Simulation summary

At the PBEsol+DMFT level, tetragonal Ni2Al (I4/mcm) shows a calculated band gap of 0.00 eV.

According to HSEsol, Ru3Ir2PdNi6 (Pmm2) has a calculated band gap of 0.00 eV.

At the DFT-PBEsol level, tetragonal In2B3N5 (I-4m2) (P = 4 GPa) shows a calculated band gap of 0.60 eV.

According to DFT-r2SCAN, trigonal BaSr2RuSb2O6 (P3m1) ((0001) biaxial strain, ε = +1%) has a calculated band gap of 0.00 eV.

At the PBEsol+SOC level, tetragonal Ba2RuZnO6 (I4/mmm) (constrained to the Sr2RuZnO6 lattice) shows a calculated band gap of 0.00 eV.

At the HSEsol level, tetragonal Ti5In4Ge (P4/mmm) shows a calculated band gap of 0.00 eV.

According to DFT-r2SCAN, monoclinic Mn2FePtNi8 (Cm) (+1.6% equibiaxial strain in (100), other strain components zero) has a calculated band gap of 0.00 eV.

At the DFT-PBEsol level, CaAg2Se4 (I41/a) (at 4 GPa) shows a calculated band gap of 0.74 eV.

According to DFT-HSE06, tetragonal LuBiO4 (I4_1/amd) (remark: doubtful: two programs disagree under PBEsol) has a calculated band gap of 2.46 eV.

Measurements on IrSn2 (Fm-3m) find a band gap of 0 eV (a metal, no gap). At the v2-sregTM level, cubic IrSn2 (Fm-3m) shows a calculated band gap of 0.00 eV.

Measurements on unstrained YN (Fm-3m) find a band gap of 1.5 eV. According to rSCAN, rock-salt YN (+1.6% equibiaxial strain in (110), other strain components zero) has a calculated band gap of 0.55 eV.

In the lab, AgGaTe2 (chalcopyrite, I-42d) shows a band gap of 1.32 eV (300 K). At the DFT-HSE06 level, AgGaTe2 (F-43m) shows a calculated band gap of 0.00 eV.

In the lab, ZnAs2 (P21/c) shows a band gap of 0.9 eV (298 K). At the revPBE0 level, orthorhombic ZnAs2 (Pna2_1) shows a calculated band gap of 2.44 eV.

At the rev-vdW-DF2 level, triclinic Hf3PtSe8 (P1) (ordered Cm structure) (remark: doubtful: the gap is so narrow that the bands may be crossed or inverted) shows a calculated band gap of 0.12 eV.

According to HSE06+D3(BJ), monoclinic NbSnS2Se2 (C2/m) has a calculated band gap of 0.00 eV.

According to HSE06+D3, trigonal Li2TiI6 (P-31m) has a calculated band gap of 1.84 eV.

According to DFT (LDA), orthorhombic IrFeZn6 (Pmm2) (remark: not the ground state) has a calculated band gap of 0.00 eV.

According to DFT-PBEsol, Hf2S (P63/mmc) (+2.25% shear strain between [0001] and [11-20]) has a calculated band gap of 0.00 eV.

At the HSE06+D3(BJ) level, triclinic C20H14F4O4 (P-1) (P = 2 GPa) shows a calculated band gap of 3.45 eV.

At the DFT-HSE06 level, orthorhombic ordered Mg0.5Zn0.5CuO2 (Pmm2) (Pmm2 site ordering, fraction of unlike pairs = 67%) shows a calculated band gap of 0.00 eV.

According to TASK, C18H15IF3NO (P1) has a calculated band gap of 4.22 eV.

At the DFT-HSE06 level, tetragonal Sr2Zn4Ga3Sn (P-4m2) shows a calculated band gap of 0.00 eV.

At the DFT-r2SCAN level, CoV3Ge2 (P3m1) (remark: doubtful) shows a calculated band gap of 0.00 eV.

Experiment gives unstrained Ba3GeO (orthorhombic inverse perovskite, Pnma) a band gap of 0.58 eV (ceramic, 300 K, diffuse reflectance). According to DFT-HSE06, inverse perovskite Ba3GeO (Pnma) (under +3.6% shear between [001] and [100]) has a calculated band gap of 0.64 eV.

According to DFT-PBEsol, HfZr2VN4 (C2) (spins alternating (110) planes) has a calculated band gap of 0.00 eV.

When MgGeP2 (sphalerite, F-43m) is measured, the band gap is 2.0 eV. At the DFT-HSE06 level, tetragonal MgGeP2 (P-4m2) shows a calculated band gap of 1.06 eV.

Experimentally, NbSe2 (trigonal prismatic polymorph) has a band gap of 0 eV (a metal, no gap). According to vdW-DF-cx, hexagonal NbSe2 (P6_3/mmc) has a calculated band gap of 0.00 eV.

According to DFT-HSE06, Mg2AgGaSeO3 (Cm) has a calculated band gap of 1.94 eV.

According to SOGGA11-X, rhombohedral GaCuSO (R3m) has a calculated band gap of 3.14 eV.

Experiment gives HfS2 (P-3m1) a band gap of 1.96 eV (n-type). At the HSE12 level, CdI2-type HfS2 (under uniaxial strain of +2% in the [0001] direction) shows a calculated band gap of 2.24 eV.

At the DFT-HSE06 level, orthorhombic VMo5 (Cmmm) shows a calculated band gap of 0.00 eV.

According to DFT-r2SCAN, triclinic Pt2NiPdO8 (P-1) has a calculated band gap of 0.77 eV.